DFT results

Compound; Symmetry; Method; Atomic volume [A^3/atom]; lab value
Ba3S7Zr2; Cmcm, #63; r2SCAN+rVV10; 26.5; Ba3S7Zr2 (I4/mmm): volume 26.55 Å³/atom (295 K, diffraction)
Ba2O6RuTa; Fm-3m, #225; DFT-r2SCAN; 13.3; -